{"compound": "TlLuSe2", "space_group": "P63/mmc", "method": "r2SCAN", "E_f [eV per atom]": -1.52}
{"compound": "TaRhGe", "space_group": "Pnma", "method": "r2SCAN", "calculated density [g/cm³]": 12.95, "decomposition energy (negative if stable) [meV/atom]": 27, "atomization energy per atom [eV per atom]": 6.35, "total density of states (TDOS) at EF [per eV per atom]": 0.17}
{"compound": "KFe2Se3", "space_group": "Cmcm", "method": "r2SCAN", "volume per atom [Å^3/atom]": 26.0}
{"compound": "CdGa4Sb4Te", "space_group": "Cm", "method": "HSE06", "calculated minimum direct band gap [eV]": 0.88, "measured": "CdGa4Sb4Te (alloy, F-43m): band gap = 0.8 eV (300 K, handbook value)"}